Ba2ZrPbO6 [P4/mmm, tetragonal], ε = +2% along [001], all other strain components zero; DFT-r2SCAN; effective mass of electrons 0.21 m_e
wurtzite InSb, biaxially strained by -1% in the (0001) plane; PET-OMAD-S (machine-learned potential); E_strain 1.772 meV per atom; mean in-plane stress σ_∥ (positive = tensile) -0.809 GPa
Ge5Si2C3 [Cm, monoclinic]; DFT-PBEsol; atomic volume 14 A^3/atom
Zn2ZrTiO6 [C2/m, monoclinic], biaxially strained by +1% in the (001) plane; HSEsol; calculated bandgap energy 3.8 eV
In6P3As2Sb [P-4m2], at 6 GPa; DFT-PBEsol; ΔV/V -8.069 %
cristobalite-type BAsO4, +3% (110) biaxial strain, out-of-plane dimension fixed; DFT-PBEsol; lowest ω_opt(Γ) (< 0 if imaginary) 183.1 cm-1; direction-averaged optical dielectric constant 3.023; orientationally averaged refractive index in the long-wavelength limit 1.739; vs experimental value: unstrained BAsO4 (tetragonal, I-4): refractive index = 1.68 (at 589 nm)
Nb2WMoS8 [Pmm2, orthorhombic], uniaxial strain ε = +3% along [100]; DFT (LDA) (remark: doubtful); average DOS within approximately ±0.4 eV of the Fermi level 0.441 states/eV per atom
TiSi2C3 [P3m1, trigonal]; AM05 (remark: doubtful: it includes the strain energy of another functional's geometry); ΔE_f -0.2 eV/atom
FeCoAl2 [Pmc21]; SevenNet-0 (machine-learned potential); ΔE_f -0.4 eV/atom
β-Nb2N; DFT-PBEsol; crystal density 8.428 g/cm³; mean distance to the closest neighbouring atom 2.142 Å; a-axis lattice constant 5.255 Å; lattice parameter c 4.938 Å; average distance from the Nb site to its 3 nearest neighbors 2.144 Å; vs experimental value: a = 5.267, c = 4.987 Å; Nb2N (hexagonal, P63/mmc): density = 8.31 g/cm³ (theoretical density)
RuBiO3 [R-3, rhombohedral]; optB88-vdW; total magnetic moment per atom 0.2 μB/atom
zinc-blende CdTe, +1.5% (001) biaxial strain, out-of-plane dimension fixed; DFT (LDA); calculated smallest direct gap 0.541 eV; vs experimental value: unstrained CdTe (zinc blende, F-43m): band gap = 1.47 eV (298 K)
Ni3Al [Fm-3m, cubic], under 12 GPa; EAM (force field); atomic volume 11 A^3/atom
LaLuTa2O8 [C2], -2.4% biaxial strain in the (100) plane; DFT-PBEsol; E_strain 14.03 meV per atom; mean in-plane stress σ_∥ (positive = tensile) -7.500 GPa
SnGe2Se3 [C2/m, monoclinic], +2.25% (010) biaxial strain, out-of-plane dimension fixed; DFT-PBE; E_strain 7.511 meV per atom; mean in-plane stress σ_∥ (positive = tensile) 1.934 GPa
TiRh2CuAl8 [Cmmm, orthorhombic]; PET-OMAD-S (machine-learned potential) (remark: without LO-TO splitting); maximum zone-center phonon frequency (no LO-TO splitting) 451 cm-1
Tl2BrI [P4/mmm]; PET-MAD-S 1.6 (machine-learned potential); ΔE_f -1.0 eV/atom
Na2S3 [Cmc21]; HSE06@PBE; calculated smallest direct gap 2.267 eV
ScPb2TaO6 [Amm2, orthorhombic], uniaxial strain ε = -0.5% along [001]; WC; atomic volume 13 A^3/atom
LuInN2 [P4/mmm, tetragonal]; DFT-PBEsol; average DOS within approximately ±0.2 eV of the Fermi level 0.025 states/eV per atom
InGaPAs [R3m], -0.75% uniaxial strain along [11-20]; HSE06@PBE; calculated bandgap energy 0.8 eV
ScInAlN3 [Imm2], -1.5% uniaxial strain along [001], other dimensions held; DFT-PBEsol; E_strain 3.617 meV per atom; axial stress under uniaxial loading (tensile positive) -6.663 GPa
Rb2SiF6 [Fm-3m, cubic], ε = +1% along [111], all other strain components zero; PET-MAD-S 1.6 (machine-learned potential); E_strain 0.195 meV per atom; axial stress under uniaxial loading (tensile positive) 0.373 GPa
MgO [Fm-3m], at 4.5 GPa; PBE+D3; m_h* (harmonic average over directions) 0.889 m_e